{"formula": "hexagonal CoRh", "sg": "No. 187", "case": "(0001) in-plane biaxial strain of +2%, no out-of-plane cell relaxation", "xc": "PET-OMat-S (machine-learned potential)", "ΔE vs. the undeformed cell [meV per atom]": 12.05, "average in-plane stress (σxx + σyy)/2 (tensile > 0) [GPa]": 7.521}
{"formula": "orthorhombic VNiK2F7", "sg": "No. 74", "xc": "PBE+U", "highest spin magnetic moment among all atomic sites [μB]": 1.910}
{"formula": "antifluorite lithium telluride", "xc": "DFT-PBE", "calculated energy band gap [eV]": 2.5}
{"formula": "orthorhombic NiIrGeSi", "sg": "No. 26", "case": "uniaxial ε_[001] = +3.6%, ε⊥ = 0", "xc": "MS2", "average DOS within approximately ±0.2 eV of the Fermi level [states/eV per atom]": 0.354}
{"formula": "In4GaSb5", "sg": "R3m", "case": "at 6 GPa", "observed": "Ga0.2In0.8Sb (alloy, F-43m) at ambient pressure: band gap = 0.23 eV (polycrystal, 300 K, electrical and optical)", "xc": "PBE+D3(BJ)", "calculated energy band gap [eV]": 0.0}
{"formula": "tetragonal Ni2PCl", "sg": "No. 115", "case": "biaxially strained by +2% in the (001) plane", "xc": "WC", "ΔE vs. the undeformed cell [meV per atom]": 4.789, "average in-plane stress (σxx + σyy)/2 (tensile > 0) [GPa]": 2.344}
{"formula": "tetragonal CSn9", "sg": "No. 82", "xc": "SevenNet-l3i5 (machine-learned potential)", "bulk modulus B [GPa]": 45}
{"formula": "orthorhombic RuTaSi", "sg": "No. 46", "observed": "a = 7.132, b = 11.292, c = 6.547 Å (orthorhombic TiFeSi type, 300 K, powder XRD, on the paper's own axes)", "xc": "DFT-r2SCAN", "cell length a [Å]": 7.262, "b-axis length [Å]": 11.15, "c-axis length [Å]": 6.473, "density ρ [g/cm³]": 11.79, "mean distance to the closest neighbouring atom [Å]": 2.510, "shortest bond length from Ta to its first coordination sphere [Å]": 2.565}
{"formula": "1T-tantalum(IV) sulfide", "xc": "DFT-r2SCAN", "average DOS within approximately ±0.2 eV of the Fermi level [states/eV per atom]": 0.447, "mean magnitude of the group velocity on the Fermi surface [10⁵ m/s]": 5.809}
{"formula": "hexagonal MoSeTe", "sg": "No. 187", "xc": "PET-OMAD-S (machine-learned potential)", "remark": "doubtful: it includes the strain energy of another functional's geometry", "formation energy per atom [eV/atom]": -0.5}
{"formula": "Mg13Ni12Al4", "sg": "I-43m", "xc": "DFT-PBE", "V/N [Å^3/atom]": 15}
{"formula": "L10 NiZn", "sg": "P4/mmm", "xc": "DFT-r2SCAN", "remark": "doubtful: it includes the strain energy of another functional's geometry", "ΔE relative to the CsCl-type structure [meV per atom]": -13.52}
{"formula": "bct tin", "sg": "No. 139", "case": "biaxially strained by -1.2% in the (110) plane", "xc": "DFT (LDA)", "average DOS within approximately ±0.2 eV of the Fermi level [states/eV per atom]": 0.508, "mean magnitude of the group velocity on the Fermi surface [10⁵ m/s]": 15.66, "average in-plane stress (σxx + σyy)/2 (tensile > 0) [GPa]": -0.977}
{"formula": "trigonal MoTiN2", "sg": "No. 164", "xc": "DFT-PBE", "remark": "doubtful: the k-mesh, or the interpolation on it, may be too coarse", "average DOS within approximately ±0.2 eV of the Fermi level [states/eV per atom]": 0.273}
{"formula": "stannite HgCu2GeS4", "case": "+2.25% uniaxial deformation along [110]", "xc": "SevenNet-0+D3(BJ) (machine-learned potential)", "ΔE vs. the undeformed cell [meV per atom]": 1.869, "σ (uniaxial, tension positive) [GPa]": 1.382}
{"formula": "orthorhombic ZrO2 (zirconium dioxide)", "sg": "No. 62", "xc": "DFT-PBEsol", "ΔE (vs. C2/m phase) [meV per atom]": 114.2}
{"formula": "post-perovskite calcium iridate", "case": "pressure: 16 GPa", "observed": "CaIrO3 (Cmcm) at ambient pressure: volume = 11.34 Å³/atom (298 K, diffraction)", "xc": "PET-OMat-S (machine-learned potential)", "V/N [Å^3/atom]": 11}
{"formula": "orthorhombic HfSi2O6", "sg": "No. 21", "xc": "DFT-PBEsol", "calculated energy band gap [eV]": 5.0}
{"formula": "orthorhombic SnZrPb2O6", "sg": "No. 38", "xc": "PET-OMat-S (machine-learned potential)", "V/N [Å^3/atom]": 15}
{"formula": "tetragonal Cu2CaO2", "sg": "No. 141", "xc": "LDA+U", "V/N [Å^3/atom]": 12}
{"formula": "hexagonal ordered MoS0.5Se0.5Te", "sg": "No. 187", "case": "P-6m2-ordered, unlike-pair fraction 14%", "xc": "rev-vdW-DF2", "ΔE vs. P3m1 order [meV per atom]": 0.758}
{"formula": "rhombohedral Zn2AuCuGe2", "sg": "No. 160", "case": "-2% uniaxial deformation along [0001]", "xc": "DFT-PBEsol", "cell length a [Å]": 4.168, "c-axis length [Å]": 20.23, "density ρ [g/cm³]": 8.785, "mean distance to the closest neighbouring atom [Å]": 2.477, "shortest bond length from Ge to its first coordination sphere [Å]": 2.409, "maximum first-shell bond length around germanium [Å]": 3.069}
{"formula": "bcc molybdenum", "case": "pressure: 4.5 GPa", "observed": "Mo (Im-3m) at ambient pressure: melting point = 2890 K (marked uncertain)", "xc": "DFT-r2SCAN", "average DOS within approximately ±0.2 eV of the Fermi level [states/eV per atom]": 0.560, "mean magnitude of the group velocity on the Fermi surface [10⁵ m/s]": 8.514, "melting point [K]": 2997}
{"formula": "GeS2", "sg": "Ibam", "observed": "GeS2 (I-42d): volume = 22.88 Å³/atom (diffraction)", "xc": "rVV10", "V/N [Å^3/atom]": 26}
{"formula": "tetragonal ordered ZnS0.5Se0.5", "sg": "No. 121", "xc": "DFT-PBEsol", "ΔE relative to the P-4m2 ordered structure (33% unlike pairs) [meV per atom]": -0.647}
{"formula": "rhombohedral SnCdS2", "sg": "No. 160", "case": "+0.75% uniaxial deformation along [1-100]", "xc": "PBE+D3(BJ)", "conduction-band effective mass [m0]": 0.60}
{"formula": "Mo2CoS4", "sg": "C2/m", "case": "+1% biaxial strain in the (001) plane", "xc": "MACE-MPA-0 (machine-learned potential)", "ΔE vs. the undeformed cell [meV per atom]": 1.692, "average in-plane stress (σxx + σyy)/2 (tensile > 0) [GPa]": 1.706}
{"formula": "hexagonal Sn4Mn6SmGe2", "sg": "No. 191", "xc": "DFT-PBE", "formation energy per atom [eV/atom]": -0.2}
{"formula": "rhombohedral Sb8Te9", "sg": "No. 166", "observed": "volume = 31.85 Å³/atom (293 K, diffraction)", "xc": "PBE+D3(BJ)", "V/N [Å^3/atom]": 31}
{"formula": "rock-salt lead(II) telluride", "sg": "No. 225", "case": "-2.4% uniaxial deformation along [001]", "observed": "unstrained PbTe (rocksalt, Fm-3m): smallest direct gap = 0.32 eV (300 K, direct)", "xc": "PBE0", "calculated lowest direct bandgap [eV]": 1.609}
{"formula": "Pb2HfTiO6", "sg": "P4mm", "xc": "PBEsol+U", "conduction-band effective mass [m0]": 0.31}
{"formula": "tetragonal CuNaSe", "sg": "No. 129", "case": "biaxially strained by +0.8% in the (110) plane", "xc": "DFT-PBE", "ΔE vs. the undeformed cell [meV per atom]": 0.360, "average in-plane stress (σxx + σyy)/2 (tensile > 0) [GPa]": 0.408}